DFT results

Task: estimate the PBEsol result for ullmannite NiSbS.
Answer: lattice parameter a 5.858 angstrom, mass density 7.021 g/cm3, average nearest-neighbour interatomic distance 2.399 angstrom, shortest center-to-vertex distance in the S coordination polyhedron 2.328 angstrom and longest center-to-vertex distance in the S coordination polyhedron 2.556 angstrom
In experiments on it, a = 5.88 Å (NiSSb type) and the density is 6.65 g/cm³ (ullmannite).

Q: What does WC give for Sn2ZrTiO6 (space group P4/mmm) (remark: without LO-TO splitting)?
A: The top zone-centre optical mode is 761 cm⁻¹.

Q: What does GFN1-xTB (tight binding) give for In2Ga3P5 (space group R3m)?
A: The bulk elastic modulus is 71 GPa.

Q: What does LDA give for SnGeO4 (space group #65) ((001)-plane biaxial strain: +2%)?
A: The lowest optical-branch frequency at the BZ center (negative for an imaginary mode) is 118.9 cm⁻¹.

Q: What does MACE-MPA-0 (machine-learned potential) give for SnWO5 (space group Pmn21) (remark: without LO-TO splitting)?
A: The top zone-centre optical mode is 857 cm⁻¹.

Task: estimate the PBE+D3(BJ) result for LiAsO2 (space group #99).
Answer: volume 12 Å³/atom

Task: estimate the r2SCAN result for WMo2 (space group #164).
Answer: average DOS within approximately ±0.2 eV of the Fermi level 0.492 states/eV per atom

Q: What does PBE give for CdZnSSe (space group #8) ((010)-plane biaxial strain: +3%)?
A: The volume is 26 Å³/atom.

Task: estimate the PBEsol result for PbHgS2 (space group #115) (remark: doubtful: the cell is unstable against strain in DFT).
Answer: single-crystal elastic constant C11 60.69 GPa, single-crystal elastic constant C12 35.00 GPa, single-crystal elastic constant C13 44.95 GPa, single-crystal elastic constant C33 58.31 GPa and single-crystal elastic constant C44 -35.35 GPa

Task: estimate the PBE result for B2 HfCo (space group #221) (remark: not the ground state).
Answer: net spin moment 0.4 μB per atom

Task: estimate the PBEsol result for Cs3Cu8Se6 (space group #12) (+1% biaxial strain in (001), no Poisson relaxation).
Answer: calculated band gap 0.0 eV

Task: estimate the WC result for SnGe (space group #164).
Answer: volume 29 Å³/atom

Q: What does revTPSS give for TaOsAgZn (space group P4mm) (at 8 GPa)?
A: The calculated band gap is 0.0 eV.

Q: What does PBE+U give for HfGe3O8 (space group Cm)?
A: The calculated minimum vertical band gap is 2.290 eV.

Q: What does PET-OMat-S (machine-learned potential) give for Ta2O5 (space group #25) ((001)-plane biaxial strain: +2%)?
A: The volume is 13 Å³/atom.
Measurements on unstrained Ta2O5 (Pmmm) find a volume of 12.73 Å³/atom (diffraction).

Q: What does MACE-MPA-0 (machine-learned potential) give for Pt3PdSi4 (space group #6) ((010)-plane biaxial strain: -1%)?
A: The volume is 15 Å³/atom.

Q: What does PBEsol give for Ni3Sn4 (space group #12) ((010)-plane biaxial strain: +1.6%)?
A: The volume is 18 Å³/atom.
In the lab, unstrained Ni3Sn4 (C2/m) shows a volume of 17.86 Å³/atom (diffraction).

Task: estimate the HSE06@PBE result for a 2D slab of GeSb2Te4 (remark: doubtful).
Answer: CBM depth below vacuum 4.5 eV

Q: What does PBEsol give for Li4TeSeO8 (space group #38) (remark: doubtful)?
A: The harmonic mean of the directional hole effective masses is 2.451 m_e.

Task: estimate the rVV10 result for Ga2TeSe (space group P-6m2).
Answer: lowest optical-branch frequency at the BZ center (negative for an imaginary mode) 19.84 cm⁻¹

Task: estimate the PBE result for GeSn3 (space group #115).
Answer: formation energy 0.0 eV per atom

Q: What does LDA give for KPCO (space group R3m)?
A: The volume is 24 Å³/atom.

Q: What does revTPSS give for LaHfNO2 (space group #51) (pressure: 12 GPa)?
A: The calculated minimum vertical band gap is 1.241 eV.
As measured, LaHfNO2 (Pnma) at ambient pressure has a band gap of 3.35 eV.

Task: estimate the PET-OMat-S (machine-learned potential) result for rutile-type ZrO2 (space group P42/mnm).
Answer: ΔE (vs. P21/c phase) 43.17 meV atom⁻¹